DFT-r2SCAN predicts that Li2GeSe2S (Cc) (remark: doubtful: it includes the strain energy of another functional's geometry) has a formation energy of -0.9 eV per atom.

DFT-PBEsol gives a thin (10-10)-oriented layer of Hf (hafnium metal) (slab thickness of about 11 Å) a density of states within about 0.2 eV of the Fermi level of 1.258 states/eV per atom.

DFT-PBEsol predicts that orthorhombic ordered Ga0.2Al0.8P (No. 44) has a longitudinal speed of sound in a polycrystal of 7.425 km/s, a transverse speed of sound in a polycrystal of 4.168 km/s and an elastic Debye temperature of 505.4 K.

DFT-r2SCAN predicts that Si4CGe3 (R3m) has a lattice constant a of 3.733 Å and a lattice constant c of 36.77 Å.

PBE0@PBE predicts that a (100) slab of tetragonal yttrium oxide chloride (9.8 Å thick layer) has an ionization potential of 7.5 eV.

DFT-PBEsol predicts that a (111) slab of cubic Mn (elemental manganese) (No. 225) (14.0 Å thick layer) (remark: doubtful) has a computed band gap of 0.0 eV. In the lab, bulk Mn (P4132) shows a band gap of 0 eV (a metal, no gap).

DFT-PBEsol gives the (001) surface of MnP-type PtGe (Pnma) (9.1 Å film) a work function of 4.7 eV.

DFT-PBEsol gives a (001) slab of tetragonal ordered Sc0.5In0.5N (No. 141) (4.5 Å thick layer) an electron affinity of 3.8 eV.

r2SCAN+D3(BJ) predicts that the (100) surface of Li2VAlO4 (Pmmn) (4.0 Å film) has a largest spin moment on one atom of 1.445 μB.

AM05 gives SnGe (R-3m) a density of states within about 0.2 eV of the Fermi level of 0.186 states/eV per atom and a mean Fermi velocity of 5.232 10⁵ m/s.

DFT-PBEsol predicts that Hf_{W} in hexagonal ordered W0.4Mo0.6N (No. 187) (with 12.5% hafnium) has a density of states within about 0.4 eV of the Fermi level of 0.503 states/eV per atom.

DFT-PBEsol gives Cs2Al2As2O7 (Imm2) a formation energy of -2.2 eV per atom.

rVV10 gives neutral V_{Te} (3-fold site) in rhombohedral GeSb2S2Te2 (No. 160) (28-atom simulation cell) a mean outward shift of the defect site's first shell of neighbours of -0.178 Å and a largest shift of a host atom of 0.385 Å.

DFT (LDA) gives neutral V_{Au} in hexagonal AuK5PAs (No. 186) (32 atoms per supercell, pure elements as reference) a formation energy of 2.2 eV.

DFT-r2SCAN predicts that tetragonal Hf2SrBaO6 (No. 123) has a computed band gap of 4.2 eV.

DFT (LDA) gives orthorhombic AlNbO4 (aluminum orthoniobate) (No. 65) a volume of 10 Å³ per atom.

DFT-HSE06 predicts that the (11-20) surface of PbZnSSe (P3m1) (5.9 Å film) (remark: doubtful: the cells may differ in a second way, such as a distortion that only some of them made, so their differences needn't come from the stated change) has a computed band gap of 2.4 eV.

DFT-PBEsol gives neutral V_{Ge} in tetragonal ordered Ge0.5Si0.5O2 (No. 113) (24-atom simulation cell) (remark: doubtful: the moment doesn't fit the electron count, so bands are partly filled on this k-mesh) a net spin moment of the cell of 3.656 μB and a largest spin moment on one atom of 0.341 μB.

r2SCAN+SOC predicts that a thin (110)-oriented layer of AgSe (~10 Å thick, outermost Se replaced by S) has a work function of 6.1 eV.

SCAN gives neutral S_{i} in cubic Ni3S4 (trinickel tetrasulfide) (No. 227) (28-atom simulation cell) a density of states within about 0.4 eV of the Fermi level of 0.520 states/eV per atom.

DFT (LDA) gives the (001) surface of Ta2VC3 (Immm) (18.3 Å film) a surface energy of 4.0 J/m².

DFT-PBE predicts that ZrTi3O8 (Cmmm) has a computed band gap of 1.9 eV.

DFT-PBE predicts that orthorhombic NiAs (nickel monoarsenide) (No. 36) (remark: doubtful: it includes the strain energy of another functional's geometry) has a formation energy of -0.3 eV per atom. In the lab, NiAs (hexagonal, P63/mmc) shows a formation enthalpy of -72 kJ/mol (298 K).

DFT-r2SCAN predicts that tetragonal Al5Ta3 (No. 123) has a density of states within about 0.4 eV of the Fermi level of 0.383 states/eV per atom.

DFT-PBEsol predicts that a (10-10) slab of trigonal Sn4CuAu3 (No. 164) (7.4 Å thick layer) has a surface energy of 0.8 J/m².

DFT-PBEsol gives Pt_{Pd} in cubic Cd3Pd (No. 221) (1/8 substitution) a lattice constant a of 4.169 Å, a mean distance from the doped site to its 12 nearest neighbours of 2.947 Å and a change in volume per atom of 0.078 %.

DFT (LDA) predicts that hexagonal HfW2TaSe8 (No. 187) has a density of states within about 0.4 eV of the Fermi level of 0.314 states/eV per atom.

HSE06@PBE predicts that the (10-11) surface of Li6TeO6 (R-3) (10.0 Å film) has an electron affinity of 1.9 eV.

HSE06@PBE predicts that a (010) slab of monoclinic SnBaS2 (No. 14) (12.5 Å thick layer) has an ionization potential of 4.3 eV.

HSE06@PBE predicts that 2H-WSSe (No. 186) has a computed band gap of 1.2 eV. As measured, WSSe (P3m1) has an optical gap of 1.89 eV (film, 1 layer, 4 K, reflectance contrast and photoluminescence).

LAK predicts that Bi_{Ge} (site 2 of 2) in orthorhombic ZrGe3O8 (No. 71) (1/6 substitution) (remark: doubtful) has a net spin moment of the cell of 0.250 μB and a largest spin moment on one atom of 0.047 μB.

PBEsol0 predicts that Ni_{Zn} (site 1 of 2) in trigonal Zn2MgO3 (No. 156) (with 12.5% nickel) (remark: doubtful: the moment doesn't fit the electron count, so bands are partly filled on this k-mesh) has a computed widest gap near the Fermi level of 2.102 eV, a computed gap between filled and empty levels of 0.000 eV, a net spin moment of the cell of 2.25 μB and a largest spin moment on one atom of 1.736 μB. Measurements on Zn2MgO3 (alloy, P63mc) find a band gap of 3.99 eV (film, optical transmission).